DFT results

Task: estimate the HSE result for trigonal Be2N2Zn in P-3m1, #164.
Answer: computed least direct gap 5.07 eV

Task: estimate the GGA-PBEsol result for tetragonal PbPd2Y2 in P4/mbm, #127.
Answer: density 9.12 g/cm³ and states at Fermi level 0.58 per eV per atom

Task: estimate the r²SCAN+U result for orthorhombic Mn16O31 in Amm2, #38.
Answer: volume 9.6 Å³ per atom

Task: estimate the r²SCAN+rVV10 result for orthorhombic CuHgISe in Pna2_1, #33.
Answer: net moment 0.00 μB per atom

Task: estimate the r²SCAN result for rhombohedral CuRh3Tb2 in R-3m, #166.
Answer: density 11.11 g/cm³, energy above competing phases 10 meV/atom and states at Fermi level 0.76 per eV per atom

Q: What does GGA-PBE give for double perovskite Ba2O6RuY?
A: The density is 6.29 g/cm³, the energy above competing phases is -52 meV/atom and the cohesive energy is 5.81 eV/atom.

Task: estimate the HSE result for tetragonal BiClO2Pb in I4mm, #107.
Answer: computed band gap 2.80 eV
Experiment gives BiClO2Pb (alloy, I4/mmm) a band gap of 2.4 eV (absorption edge in diffuse reflectance at ambient pressure).

Task: estimate the HSE result for rhombohedral I3SiTl in R3c, #161.
Answer: computed band gap 1.40 eV

Task: estimate the r²SCAN+U result for orthorhombic BeMnNiO4 in Pnma, #62.
Answer: net moment 0.14 μB per atom

Task: estimate the r²SCAN+U result for alpha-quartz-type FePO4 in P3121.
Answer: volume 13.8 Å³ per atom
In the lab, FePO4 (P3121) shows a volume of 13.62 Å³/atom (173 K, diffraction).

Task: estimate the r²SCAN+U result for rhombohedral Mn2NiO6Re in R3, #146.
Answer: net moment 0.00 μB per atom

Q: What does r²SCAN linear response, Monte Carlo give for tetragonal FeKS2 in I-42d, #122?
A: The Néel temperature by linear response is 1017 K.
Experimentally, FeKS2 (C2/c) has a Néel temperature of 250 K (by neutron diffraction and heat capacity).

Q: What does r²SCAN+U give for rhombohedral Cl6TiV in R-3, #148?
A: The volume is 22.2 Å³ per atom.

Task: estimate the r²SCAN+rVV10 result for ZnPtTe2Br2 in P3m1.
Answer: density 6.88 g/cm³, energy above competing phases 62 meV/atom and cohesive energy 3.29 eV/atom

Task: estimate the r²SCAN+rVV10 result for trigonal Mg5PrSb4 in P-3m1, #164.
Answer: volume 27.1 Å³ per atom

Q: What does GGA-PBE give for rhombohedral B12MgS6 in R-3m, #166 (spin polarisation off)?
A: The volume is 12.4 Å³ per atom.